DFT results

V2Pt3 [I4/mmm] was studied in PBEsol, where its bulk modulus equals 268 GPa. Within PBEsol, ZrCoCu2 [I4/mmm] is found to have a bulk modulus of 168 GPa. Zn3Cd2S4Se [P1] was studied in SevenNet-0+D3(BJ) (machine-learned potential), where its bulk modulus equals 66 GPa. Within PET-OMAD-S (machine-learned potential), Sc2Ru3In [Cmmm] is found to have a bulk modulus of 154 GPa. La2Co2Ge2N [C2/m] was studied in SevenNet-0 (machine-learned potential), where its bulk modulus equals 78 GPa. Within PBEsol, monoclinic V6C5 [C2/m] is found to have a bulk modulus of 255 GPa. Within PET-MAD-S 1.6 (machine-learned potential), Ca2ScAl2Se6 [C2] is found to have a bulk modulus of 53 GPa. Within r²SCAN, Sc2IrNi2Pt [C2/m] is found to have a bulk modulus of 188 GPa. Within PBEsol, Pd3Te [I-4] is found to have a bulk modulus of 152 GPa. BeAg2SnTe4 [I-4] was studied in PET-OMat-S (machine-learned potential), where its bulk modulus equals 41 GPa. La3Y2Au3 [Immm] was studied in PET-OMAD-S (machine-learned potential), where its bulk modulus equals 58 GPa. Within PBEsol, Ti2Pd3Ag [P4/mmm] is found to have a bulk modulus of 160 GPa. Within r²SCAN, BaCa2PSb [P4mm] is found to have a bulk modulus of 28 GPa. In3GaAs2Sb2 [Amm2] was studied in PET-MAD-S 1.6+D3(BJ) (machine-learned potential), where its bulk modulus equals 52 GPa. Ta6CN5 [Amm2] was studied in PET-MAD-S 1.6 (machine-learned potential), where its bulk modulus equals 272 GPa. Within PBEsol, Cd2SnGeP3As [P1] is found to have a bulk modulus of 66 GPa. Within PET-OMAD-S+D3(BJ) (machine-learned potential), Sr2TeH2 [I4/mmm] is found to have a bulk modulus of 40 GPa. Ni2SnO4 [Fd-3m] was studied in rigid-ion Morse (force field), where its bulk modulus equals 162 GPa. Within SevenNet-l3i5 (machine-learned potential), TiAu4 [I4/m] is found to have a bulk modulus of 139 GPa. BaLaZn4 [P6/mmm] was studied in PET-OMAD-S (machine-learned potential), where its bulk modulus equals 41 GPa. Zr4C2O [C2/m] was studied in SevenNet-l3i5 (machine-learned potential), where its bulk modulus equals 177 GPa. BeS [P-3m1] was studied in PET-OMat-S+D3(BJ) (machine-learned potential), where its bulk modulus equals 44 GPa. As measured, BeS (F-43m) has a bulk modulus of 105 GPa. Li3AcAs2 [C2/m] was studied in r²SCAN, where its bulk modulus equals 51 GPa. Co3Cu4Al7 [P4/mmm] was studied in MACE-MPA-0 (machine-learned potential), where its bulk modulus equals 151 GPa.